| formula | space group | case | experimental value | functional | remark | result |
|---|---|---|---|---|---|---|
| HfSb | R3m | - | - | DFT-r2SCAN | - | atomic volume 24 Å³/atom |
| trigonal B$_{2}$PAs | P3m1 | (0001) biaxial strain, ε = -1.2% | - | SCAN | - | atomic volume 12 Å³/atom |
| tetragonal carbon dioxide (CO$_{2}$) | P4$_{2}$/mnm | at 4 GPa | CO2 (Pa-3) at ambient pressure: volume 14.82 Å³/atom (150 K, diffraction) | rVV10 | - | atomic volume 11 Å³/atom |
| orthorhombic Tl$_{2}$Mn$_{3}$Se$_{4}$ | Fmmm | - | - | DFT-PBEsol | not the ground state | ΔH$_{f}$ -0.2 eV/atom |
| RhMnNi2Se8 | C2/m | at 1 GPa | - | PBEsol+DMFT | not the ground state | computed energy gap 0.0 eV |
| monoclinic C$_{6}$H$_{14}$S$_{5}$ | C2 | at 3 GPa | - | MS-B86bl | - | computed E$_{g}$^dir 4.229 eV |
| Li2SnS2Se | Cmc21 | - | - | PET-OMAD-S+D3(BJ) (machine-learned potential) | - | lowest zone-centre optic mode frequency (negative when imaginary) 45.93 cm-1 |
| 3C-carborundum | - | (111) in-plane biaxial strain of +2%, no out-of-plane cell relaxation | unstrained SiC (3C, F-43m): electronic permittivity 6.5; unstrained SiC (F-43m): refractive index 2.55 (300 K); unstrained SiC (moissanite, P63mc): size of the birefringence 0.043 (synthetic) | AM05 | - | lowest zone-centre optic mode frequency (negative when imaginary) 746.4 cm-1; average electronic part of the relative permittivity 7.163; polarization-averaged long-wavelength refractive index 2.676; optical anisotropy Δn (n$_{e}$ − n$_{o}$) -0.030 |
| tetragonal CdZn$_{3}$O$_{4}$ | P$\bar{4}$m2 | - | CdZn3O4 (alloy, P63mc): band gap 2.46 eV (film, near-band-edge luminescence) | DFT-HSE06 | - | computed energy gap 1.8 eV |
| monoclinic La$_{4}$CuO$_{7}$ | C2/m | - | - | WC | doubtful: it includes the strain energy of another functional's geometry | ΔH$_{f}$ -3.1 eV/atom |
| rhombohedral MgSnCl$_{6}$ | R$\bar{3}$ | - | - | PBEsol+D3 | - | ΔH$_{f}$ -1.4 eV/atom |
| cubic LaNi$_{4}$Ag | F$\bar{4}$3m | lattice fixed to that of LaPt$_{4}$Ag | - | PBEsol+SOC | - | total magnetic moment per atom 0.2 μ_B/atom |
| tetragonal Gd$_{2}$WO$_{6}$ | I$\bar{4}$2m | - | - | CHGNet 0.3.0 (machine-learned potential) | - | atomic volume 15 Å³/atom |
| orthorhombic IrRhNiAg | Cmm2 | - | - | BLYP | - | DOS within ~0.2 eV of E$_{F}$ 1.451 states/eV per atom; average v$_{F}$ 2.912 10⁵ m/s; spin polarization around the Fermi energy -17.39 %; highest spin moment of any atom 0.571 μ_B |
| Zr3TiO | Pm-3m | - | - | SCAN | - | DOS within ~0.2 eV of E$_{F}$ 0.830 states/eV per atom |
| orthorhombic NbPd$_{2}$ | Immm | [100] axis strained uniaxially by +3% | - | DFT-HSE06 | - | atomic volume 16 Å³/atom |
| La2PdPtGa4Al8 | I4/mmm | - | - | DFT-HSE06 | - | compression modulus 97 GPa |
| monoclinic SnMnS$_{3}$ | P2$_{1}$/m | - | - | DFT-PBEsol | - | total magnetic moment per atom 0.5 μ_B/atom |
| orthorhombic TiWCo$_{5}$RhAl$_{4}$ | Pmmm | - | - | MACE-MPA-0 (machine-learned potential) | - | ΔH$_{f}$ -0.4 eV/atom |
| Si3CGe2 | P-4m2 | - | - | r2SCAN-L | doubtful: it includes the strain energy of another functional's geometry | ΔH$_{f}$ 0.3 eV/atom |
| tetragonal Zn$_{2}$PbSe$_{4}$ | I$\bar{4}$2m | - | - | MS1 | - | electron effective mass 0.11 mₑ |
| orthorhombic Pd$_{3}$Co$_{2}$ | Cmmm | - | - | DFT-PBEsol | - | compression modulus 207 GPa |
| monoclinic Ge$_{2}$H$_{8}$N$_{2}$ | P2$_{1}$/c | at 2 GPa | - | HSE06+D3 | - | computed E$_{g}$^dir 4.245 eV |
| trigonal Rh$_{4}$NiAg$_{5}$ | P3m1 | - | - | r2SCAN+rVV10 | doubtful | total magnetic moment per atom 0.2 μ_B/atom |